[Boltzmann equation in PET-MAD, on a structure that the potential relaxed and DFT didn't] CaCo2O4 [P21/m], temperature: 300: mean lattice thermal conductivity at 300 K by the Boltzmann equation in a learned potential = 27.02 W/(m K), lattice thermal conductivity in its best direction at 300 K by the Boltzmann equation in a learned potential = 35.50 W/(m K), lattice thermal conductivity in its worst direction at 300 K by the Boltzmann equation in a learned potential = 13.36 W/(m K), ratio of the best direction's lattice thermal conductivity to the worst's at 300 K by the Boltzmann equation in a learned potential = 2.66, mean lattice thermal conductivity with one isotope of each element at 300 K by the Boltzmann equation in a learned potential = 27.42 W/(m K), mean width of the phonons, as a share of their frequency, at 300 K by the Boltzmann equation in a learned potential = 0.50 %
[HSE06 with independent particles, at long wavelengths] NOTa [Pmn2_1], wavelength: 193: long-wave refractive index by independent particles on HSE06's bands = 2.62, long-wave birefringence by independent particles on HSE06's bands = 0.310
[PBE0, of the electrons alone, at long wavelengths] BO3Tm [P-62c]: birefringence = 0.040, refractive index = 1.701
[HSE] BiSe4Tl [P4/nbm] (remark: without spin-orbit coupling): calculated band gap = 0.27 eV
[r2SCAN+U] Cu4GeO4 [I4_1/a]: density = 5.18 g/cm³, energy above competing phases = 99 meV/atom
[r²SCAN] B12Li2MgSc2Ti2 [R3m]: density = 3.13 g/cm³, energy above competing phases = 20 meV/atom, cohesive energy = 5.78 eV/atom, states at Fermi level = 0.22 per eV per atom
[r2SCAN+rVV10] CdDy2Te4 [Fd-3m]: lattice thermal conductivity along a at 300 K by the Boltzmann equation in r2SCAN = 2.08 W/(m K), lattice thermal conductivity along b at 300 K by the Boltzmann equation in r2SCAN = 2.08 W/(m K), lattice thermal conductivity along c at 300 K by the Boltzmann equation in r2SCAN = 2.08 W/(m K), free path beyond which half of the heat is carried at 300 K by the Boltzmann equation in r2SCAN = 96.0 nm, mean lattice thermal conductivity with one isotope of each element at 300 K by the Boltzmann equation in r2SCAN = 2.09 W/(m K), share of the heat-carrying phonons' scattering that is by four-phonon collisions at 300 K by the Boltzmann equation in r2SCAN = 14.0 %
[HSE] Pd6S8Te [Fm-3m]: calculated least direct gap = 0.44 eV
[HSE] GeRuS [Pmn2_1]: complexity factor of the electrons in HSE06 = 1.3, electron mass in HSE06, in the lightest direction = 0.43 mₑ, electron mass in HSE06, in the heaviest direction = 1.97 mₑ, least vertical distance from the electrons' band to the next, near its edge, in HSE06 = 0.46 eV, assured complexity factor of the electrons in HSE06 = 1.3, assured density-of-states mass of the electrons in HSE06 = 0.86 mₑ
[AMSET without the carriers' screening of phonons (r2SCAN's bands fitted to HSE06's, with spin-orbit coupling)] HgMg2Te3 [P3_1], temperature: 900, bands: hse06, carriers: holes, doping: 19: mobility of holes at 900 K by AMSET = 6 cm²/(V s), mobility of holes at 900 K by AMSET along the second-best axis = 6 cm²/(V s), share of polar phonons in the pure crystal's scattering of holes at 900 K = 97 %, rate at which polar phonons scatter holes in the pure crystal at 900 K = 315.4 per ps, mobility with 10¹⁹ holes per cm³ at 900 K by AMSET = 6 cm²/(V s), conductivity with 10¹⁹ holes per cm³ at 900 K by AMSET = 9 S/cm
[r²SCAN] MgO5Si2 [P-1]: density = 2.43 g/cm³, energy above competing phases = 45 meV/atom, cohesive energy = 6.16 eV/atom
[strained cells' levels (r2SCAN, without spin-orbit coupling)] PbBi2Te4 [R-3m], temperature: 600, bands: hse06, carriers: holes, doping: 19: holes' deformation potential = 4.5 eV
[r²SCAN] NbSiTc [P-62m]: bulk modulus = 243 GPa
[r²SCAN] GaGeInNi3 [P-6m2]: bulk modulus = 142 GPa
[AMSET (on r2SCAN's bands)] rhombohedral GeSe [R3m], wavelength: 1800, thickness: 2500, diameter: 30, bias: 5, gap: HSE06, bands: semilocal: mobility of electrons in the photodiode = 218.0 cm²/(V s), mobility of holes in the photodiode = 153.7 cm²/(V s)
[r²SCAN] Nb19Ge5 [P2/m], (11-1) surface: surface energy = 2.30 J/m²
[r²SCAN] CoGa [P-31m]: density = 8.83 g/cm³, energy above competing phases = 33 meV/atom, cohesive energy = 3.94 eV/atom, states at Fermi level = 0.43 per eV per atom
[r²SCAN] cubic CdS [F-43m]: volume = 25.4 Å³ per atom; vs measured: volume = 24.81 Å³/atom (diffraction)
[r²SCAN] SmPd2Bi [Fm-3m]: volume = 21.0 Å³ per atom
[r²SCAN] In14Mg3N24Sn3Y4 [P3]: magnetic moment = 0.00 μB per atom
[HSE] Mn6WO12 [R-3]: calculated least direct gap = 2.42 eV
[r²SCAN] Be2GaO6V [P-1]: bulk modulus = 180 GPa
[Boltzmann equation in PET-MAD, on a structure that the potential relaxed and DFT didn't] Al2O8P2S4Se2W3 [P321], temperature: 300: mean lattice thermal conductivity at 300 K by the Boltzmann equation in a learned potential = 24.37 W/(m K), mean lattice thermal conductivity with one isotope of each element at 300 K by the Boltzmann equation in a learned potential = 25.21 W/(m K), mean width of the phonons, as a share of their frequency, at 300 K by the Boltzmann equation in a learned potential = 1.38 %, share of the lattice thermal conductivity that is tunnelling between modes at 300 K by the Boltzmann equation in a learned potential = 1.43 %, share of the heat-carrying phonons' scattering that is by four-phonon collisions at 300 K by the Boltzmann equation in a learned potential = 6.5 %, free path beyond which half of the heat is carried at 300 K by the Boltzmann equation in a learned potential = 166.3 nm
[HSE06, without spin-orbit coupling] KMo2O8Tm [Pbcn] (remark: 4f levels left out): calculated band gap in the photodiode = 5.14 eV